{"formula": "Sc3Co2Ge3", "sg": "Cmcm", "observed": "volume 16.76 Å³/atom (diffraction)", "xc": "GGA-PBEsol", "atomic volume [Å3/atom]": 15.9}
{"formula": "W2B (tungsten hemiboride)", "sg": "I4/mcm", "observed": "volume 12.26 Å³/atom (diffraction)", "xc": "SevenNet-l3i5 (machine-learned potential)", "atomic volume [Å3/atom]": 12.5}
{"formula": "rock-salt hafnium(III) nitride", "observed": "volume 11.53 Å³/atom (diffraction)", "xc": "GGA-PBE", "atomic volume [Å3/atom]": 11.8}
{"formula": "Cu2ZrP2", "sg": "P-3m1", "case": "uniaxial strain ∥ [0001]: -2.4%", "xc": "GGA-PBEsol", "atomic volume [Å3/atom]": 14.8}
{"formula": "CTiO4", "sg": "Pmn2_1", "xc": "GGA-PBE", "atomic volume [Å3/atom]": 13.6}
{"formula": "akimotoite (MgSiO3)", "sg": "R-3", "observed": "volume 8.75 Å³/atom (diffraction)", "xc": "GGA-PBE", "atomic volume [Å3/atom]": 9.0}
{"formula": "CaCdFe5Zn5", "sg": "P3m1", "xc": "MACE-MPA-0 (machine-learned potential)", "atomic volume [Å3/atom]": 15.8}
{"formula": "B2 LiMg", "sg": "Pm-3m", "case": "pressurized to 6 GPa", "xc": "r²SCAN", "atomic volume [Å3/atom]": 17.1}
{"formula": "Ag2LaPS4", "sg": "C2/m", "xc": "PET-OMAD-S (machine-learned potential)", "atomic volume [Å3/atom]": 19.2}
{"formula": "SnSi2", "sg": "I-4m2", "xc": "GFN1-xTB (tight binding)", "atomic volume [Å3/atom]": 25.1}
{"formula": "cubic GdNiSb", "xc": "MACE-MPA-0 (machine-learned potential)", "atomic volume [Å3/atom]": 22.0}
{"formula": "RuIrCu6Al8", "sg": "Cmmm", "case": "uniaxial strain ∥ [100]: +1%", "xc": "revPBE", "atomic volume [Å3/atom]": 13.7}
{"formula": "Zn6P3As", "sg": "R-3m", "xc": "r²SCAN", "atomic volume [Å3/atom]": 18.5}
{"formula": "In2PAs", "sg": "P-4m2", "xc": "revPBE", "atomic volume [Å3/atom]": 28.5}
{"formula": "cubic LaAlO3", "sg": "Pm-3m", "case": "+0.8% biaxial strain in the (001) plane", "observed": "unstrained LaAlO3 (Pm-3m): volume 11.08 Å³/atom (diffraction)", "xc": "CHGNet 0.3.0 (machine-learned potential)", "atomic volume [Å3/atom]": 11.2}
{"formula": "hcp iridium", "sg": "P6_3/mmc", "case": "(0001) biaxial strain, ε = +1%", "observed": "unstrained Ir (Fm-3m): volume 14.15 Å³/atom (diffraction)", "xc": "PET-MAD-S 1.6 (machine-learned potential)", "atomic volume [Å3/atom]": 14.5}